First-principles data

Formula  Space group  System  Theory  Remark  Result  measured
CoNiSi4  C2/m  -  PET-OMat-S (machine-learned potential)  -  formation energy per atom -0.4 eV per atom  -
CoCu  P3m1  (0001) in-plane biaxial strain of -0.75%  DFT-PBE  -  lattice parameter a 2.492 Å; c lattice constant 12.61 Å; volumetric mass density 8.996 g cm⁻³; nearest-neighbor distance averaged over all atoms 2.468 Å; minimum first-shell coordination distance d_min of Co 2.422 Å; longest Co–X distance (X = first-shell neighbor) 2.582 Å  -
Zn3Hg3S3TeSe2  P31m  -  hybrid DFT (HSE06)  -  calculated smallest direct gap 1.188 eV  -
CaSn  Cmcm  uniaxially strained by +2% along [001], zero transverse strain  WC  -  calculated band gap E_g 0.0 eV  -
RhNi2Fe3  P3m1  -  DFT-PBE  -  electronic DOS in a window of about ±0.2 eV centered on the Fermi energy 0.802 states/eV per atom; spin polarization P close to the Fermi level -59.94 %; highest spin magnetic moment among all atomic sites 2.825 Bohr magnetons  -
trigonal Te  P3121  -  DFT (LDA)  -  volume 31 Å³/atom  volume 33.99 Å³/atom (diffraction)
MgAg2  Cmcm  at 12 GPa  MACE-MPA-0 (machine-learned potential)  -  lowest zone-centre optic mode frequency (negative when imaginary) 62.94 cm^-1  -
tetragonal PbTiO3  P4mm  -  optB88-vdW  -  calculated smallest direct gap 2.175 eV  -
ZrTaWN3  P3m1  -  LAK  -  calculated band gap E_g 0.0 eV  -
InTe  -  sheet  DFT (r2SCAN)  -  calculated smallest direct gap 1.982 eV  -
GaS  -  sheet  DFT-PBEsol  -  electron affinity χ 3.8 eV  -
In7P5As2  R3m  biaxially strained by +1.5% in the (0001) plane, cell otherwise fixed  DFT-PBE  -  E(ε) − E(0) 4.996 meV/atom; ⟨σ_∥⟩ (tension positive) 1.905 GPa  -
Cr8AgO13  R-3  -  PBE+U  -  highest spin magnetic moment among all atomic sites 2.920 Bohr magnetons  -
FeCoPtNi  Pmmm  uniaxial strain ε = -1% along [010]  DFT-PBEsol  -  lattice parameter a 3.599 Å; unit-cell parameter b 3.572 Å; c lattice constant 3.696 Å; volumetric mass density 12.88 g cm⁻³; nearest-neighbor distance averaged over all atoms 2.535 Å; minimum first-shell coordination distance d_min of Pt 2.535 Å  -
wurtzite CdTe  P63mc  -  Stillinger-Weber (force field)  -  volume 34 Å³/atom  CdTe (F-43m): volume 34.01 Å³/atom (diffraction)
Na4CaCS  P-6m2  -  DFT-PBEsol  doubtful  electronic DOS in a window of about ±0.2 eV centered on the Fermi energy 0.123 states/eV per atom  -
Hf2Nb2CrN5  R3m  (0001) in-plane biaxial strain of -1.5%  DFT-PBEsol  -  electronic DOS in a window of about ±0.2 eV centered on the Fermi energy 0.319 states/eV per atom; highest spin magnetic moment among all atomic sites 2.122 Bohr magnetons; E(ε) − E(0) 7.447 meV/atom; ⟨σ_∥⟩ (tension positive) -7.713 GPa  -
MoCo2  Fd-3m  uniaxial strain ε = +0.75% along [001]  EAM (force field)  -  volume 13 Å³/atom  -
Janus PtSSe  P3m1  P3m1 order with 50% unlike pairs  PBE+D3(BJ)  -  lattice parameter a 3.678 Å; c lattice constant 18.84 Å; volumetric mass density 9.211 g cm⁻³; nearest-neighbor distance averaged over all atoms 2.452 Å  -
CuAlCr4S8  F-43m  +1% biaxial strain in the (111) plane  DFT-PBE  -  highest spin magnetic moment among all atomic sites 3.004 Bohr magnetons  unstrained CuAlCr4S8 (F-43m): ordered moment 2.2 μB (for Cr, 2 K, powder neutron diffraction)
BaYFe3O7  Cmm2  -  PBE+U  -  lattice parameter a 11.28 Å; unit-cell parameter b 11.97 Å; c lattice constant 5.430 Å  -
α-quartz BeF2  P3121  (0001) in-plane biaxial strain of -0.75%  DFT-PBEsol  -  strain perpendicular to the (0001) plane 0.096 %  -
CrTaO4  Cmmm  -  MACE-MPA-0 (machine-learned potential)  -  Voigt–Reuss–Hill shear modulus 100.3 GPa; E_VRH 258.8 GPa; Poisson's ratio (Voigt–Reuss–Hill average) 0.290; longitudinal acoustic velocity (polycrystalline average) 6.822 km s⁻¹; isotropic aggregate V_S 3.708 km s⁻¹; θ_D from elastic constants 549.4 K  CrTaO4 (alloy, P42/mnm): shear modulus 107 GPa, Young's modulus 268 GPa
Ag5NiSn2  Pmm2  uniaxially strained by +2% along [100], zero transverse strain  DFT (LDA)  doubtful  E(ε) − E(0) 3.938 meV/atom  -
Sn3SiO8  C2/m  -  DFT (LDA)  -  calculated smallest direct gap 0.705 eV  -
Al2O3  R-3  uniaxially strained by +2% along [0001], zero transverse strain  hybrid DFT (HSE06)  -  calculated smallest direct gap 7.570 eV  unstrained Al2O3 (α, R-3c): band gap 8.7 eV (single crystal)
Mn2AlO5  Cmcm  -  PBE+U  -  highest spin magnetic moment among all atomic sites 3.660 Bohr magnetons  -
InGa2Al2P5  Cm  -  GFN1-xTB (tight binding)  -  volume 23 Å³/atom  -
PtMnSi  F-43m  -  DFT (r2SCAN)  -  total magnetic moment per atom 1.2 μ_B/atom  PtMnSi (Pnma): saturation moment per atom 0.9667 μB (powder, in a saturating field, 1.8 K, SQUID magnetometry)
Pb2OFCl  Cmme  -  DFT-PBEsol  doubtful: it includes the strain energy of another functional's geometry  formation energy per atom -1.6 eV per atom  -
rock-salt ZrC  Fm-3m  -  DFT-PBE  -  C44 152.0 GPa; Poisson's ratio (Voigt–Reuss–Hill average) 0.207; longitudinal acoustic velocity (polycrystalline average) 8.176 km s⁻¹; isotropic aggregate V_S 4.968 km s⁻¹; θ_D from elastic constants 694.2 K  C44 160 GPa (roughly, at room temperature, from phonon dispersion curves), Poisson's ratio 0.196 (cubic, 293 K, polycrystal average from single-crystal data), longitudinal speed of sound 8.24 km/s (298 K), Debye temperature 649 K (calorimetric, per gram-atom of alloy, low-temperature heat capacity)
anatase (TiO2)  -  (001) in-plane biaxial strain of +1.5%  CHGNet 0.3.0 (machine-learned potential)  -  volume 12 Å³/atom  unstrained TiO2 (I41/amd): volume 11.36 Å³/atom (diffraction)